Calculated properties

Calculations on 2H-tin(IV) sulfide [P$\bar{3}$m1] with DFT (LDA) yield a bulk modulus of 42 GPa. As measured, it has a bulk modulus of 27.9 GPa.

Calculations on monoclinic ordered Ta$_{1.6}$Nb$_{0.4}$C [C2/m] with DFT-PBEsol yield a bulk modulus of 265 GPa.

Calculations on ScPbSe2I [I-4m2] with MACE-MPA-0 (machine-learned potential) yield a bulk modulus of 36 GPa.

With PET-MAD-S 1.6 (machine-learned potential), we obtain for diamond cubic Si [Fd-3m] a bulk modulus of 87 GPa. As measured, it has a bulk modulus of 97.8 GPa.

With DFT-PBE, we obtain for tetragonal GaN$_{3}$Sc$_{2}$ [I4/mmm] (lattice parameters set to Sc$_{2}$AlN$_{3}$ values) a bulk modulus of 226 GPa.

With MACE-MPA-0 (machine-learned potential), we obtain for NiSi2 [Fm-3m] a bulk modulus of 164 GPa.

Calculations on Pb3S2Se [I4/mmm] with DFT-PBE yield a bulk modulus of 50 GPa.

Calculations on rhombohedral Au$_{3}$In$_{4}$P$_{7}$ [R3m] with PET-MAD-S 1.6 (machine-learned potential) yield a bulk modulus of 78 GPa.

Calculations on cubic Co$_{4}$TaW [F$\bar{4}$3m] with PET-OMat-S (machine-learned potential) yield a bulk modulus of 232 GPa.

Calculations on ScGaAlN3 [Cmmm] with SevenNet-l3i5 (machine-learned potential) yield a bulk modulus of 215 GPa.

With DFT-PBE, we obtain for trigonal Ge$_{2}$S$_{3}$Sn [P3m1] a bulk modulus of 37 GPa.

Calculations on Ir2Sb [Fm-3m] with AM05 yield a bulk modulus of 221 GPa.

With PET-OMAD-S (machine-learned potential), we obtain for ilmenite NaSbO3 [R-3] a bulk modulus of 75 GPa.

Calculations on In3GaAl2N6 [P3m1] with PET-OMat-S (machine-learned potential) yield a bulk modulus of 144 GPa.

With SevenNet-l3i5+D3(BJ) (machine-learned potential), we obtain for rhombohedral GeHfO$_{6}$Zn$_{2}$ [R3] a bulk modulus of 198 GPa.

With MACE-MPA-0 (machine-learned potential), we obtain for InLiO [P4/mmm] a bulk modulus of 72 GPa.